First-principles data

Task: estimate the PET-OMAD-S (machine-learned potential) result for MgBeO2 (Pmc21).
Answer: formation energy referenced to the P63mc phases of BeO and MgO 75.50 meV per atom

Q: What does DFT-HSE06 give for Fr2KBiH2F4 (I4/mmm)?
A: The calculated VBM–CBM gap is 3.17 eV.

Q: What does DFT (LDA) give for SnSb2Te4 (R-3m) (-1.5% uniaxial strain along [1-100])?
A: The softest optical mode frequency at q = 0 (negative if unstable) is 38.17 cm^-1.

Task: estimate the DFT-PBEsol result for Mg2In3GaO8 (R-3m).
Answer: static εr 10.2

Q: What does DFT-r2SCAN give for ordered In0.4Ga0.6As0.4Sb0.6 (R3m) (+1% biaxial strain in (10-10), no Poisson relaxation)?
A: The softest optical mode frequency at q = 0 (negative if unstable) is 31.06 cm^-1.

Task: estimate the DFT-r2SCAN result for ordered Mg0.75Hg0.25S (Cmmm) (remark: doubtful).
Answer: directionally averaged hole effective mass (harmonic mean) 0.487 m_e

Task: estimate the vdW-DF-cx result for cubic Sr2Si (Fm-3m) (-0.8% biaxial strain in the (001) plane).
Answer: average volume per atom 35.6 Å³ per atom
When unstrained Sr2Si (Pnma) is measured, the volume is 33.35 Å³/atom (diffraction).

Q: What does r2SCAN+SOC give for ScPt2Zn (I4/mmm) (-2.25% strain along the [100] axis, no transverse cell relaxation)?
A: The density of states N(E) averaged over approximately EF ± 0.2 eV is 0.293 states/eV per atom, the average Fermi velocity is 7.212 10⁵ m/s, the E(ε) − E(0) is 6.204 meV per atom and the uniaxial stress (tension positive) is -5.675 GPa.